{"formula": "orthorhombic SrYAl3O7", "sg": "Cmm2", "xc": "r2SCAN", "volume per atom [Å3/atom]": 13}
{"formula": "orthorhombic Bi2Fe4O9", "sg": "Pbam", "observed": "ordered moment 3.52 μB (single crystal, for Fe, 15 K, single-crystal neutron diffraction)", "xc": "r2SCAN", "site magnetic moment (max.) [Bohr magnetons]": 3.82, "magnetisation μ0M [T]": 0.00, "min(E_non-FM) − EFM [meV per magnetic atom]": -284}
{"formula": "YAG (YAG)", "xc": "r2SCAN", "γ_(001) for the most stable termination [J/m^2]": 1.569}
{"formula": "tetragonal Ag2MgSiTe4", "sg": "I-4", "case": "(102) face", "xc": "band alignment in G0W0 (on r²SCAN's bands)", "remark": "a learned potential puts a cut that couldn't be used 0.07 J/m² lower", "G0W0 ionization potential of the most stable surface [eV]": 6.27, "electron affinity χ at the G_0W_0 level [eV]": 4.30}
{"formula": "Sc5HfN4", "sg": "C2/m", "xc": "r2SCAN", "shear modulus [GPa]": 109, "Young's modulus (Y) [GPa]": 264}
{"formula": "orthorhombic Y2ZrO5", "sg": "Pnma", "xc": "the study of doping limits (r²SCAN, against HSE06's band edges)", "p-type Fermi level limit above Ev [eV]": 3.67}
{"formula": "monoclinic Th3RuTe2", "sg": "C2/m", "case": "(131) face", "xc": "r2SCAN", "surface energy [J/m^2]": 0.8}
{"formula": "orthorhombic PuNiC2", "sg": "Amm2", "xc": "r2SCAN", "volume per atom [Å3/atom]": 13}